DFT results

Te₂O₂SeS [Pm, no. 6], -1% biaxial strain in the (001) plane / SevenNet-l3i5+D3(BJ) (machine-learned potential) (remark: doubtful: it relaxed to a cell whose proportions differ from the given one's by over 8%) / volume 17.7 Å³ per atom
GaCoLuO₄ [Cm, no. 8], at 3 GPa / Hartree-Fock / largest spin moment on one atom 2.790 μB
NiCu₂Co₃ [C2/m, no. 12] / PBEsol / volume 10.8 Å³ per atom
In₃ZnNd [I4mm, no. 107] / HSE06 / theoretical band gap 0.00 eV
Pb₃CdZr₅ [P6₃/mcm, no. 193], -0.5% biaxial strain in the (0001) plane / r2SCAN / density of states within about 0.4 eV of the Fermi level 0.724 states/eV per atom / energy relative to the unstrained cell 0.964 meV/atom / mean in-plane stress, positive in tension -1.218 GPa
ordered Cd₀.₅Zn₀.₅SiO₃ [P3m1, no. 156] / B3LYP / theoretical smallest direct gap 2.049 eV / median energy of the optical transitions 11.35 eV
B-Ta₂O₅, +2.25% uniaxial strain along [100], other dimensions held / PBEsol / theoretical smallest direct gap 3.158 eV; vs measured: unstrained Ta2O5 (Amm2): band gap 4.0 eV (powder, diffuse reflectance)
gamma-Ni₂SiO₄, -0.5% uniaxial strain along [111] / r²SCANh / largest spin moment on one atom 1.705 μB; vs measured: unstrained Ni2SiO4 (Pnma): ordered moment 2.03 μB (for Ni, 2 K, neutron powder diffraction)
SbF3 [Fm-3m] / HSE06 / theoretical band gap 5.04 eV; vs measured: SbF3 (Ama2): optical gap 4.3 eV (UV-vis-NIR absorption edge)
BaSrSn2Se4 [P2/m] / LDA / theoretical smallest direct gap 0.838 eV
CuAuK₂Se₂ [C2/m, no. 12], +1.5% biaxial strain in the (010) plane / PBEsol / volume 31.4 Å³ per atom
Pt2Pd3Si4 [P3m1] / r2SCAN / density of states within about 0.2 eV of the Fermi level 0.388 states/eV per atom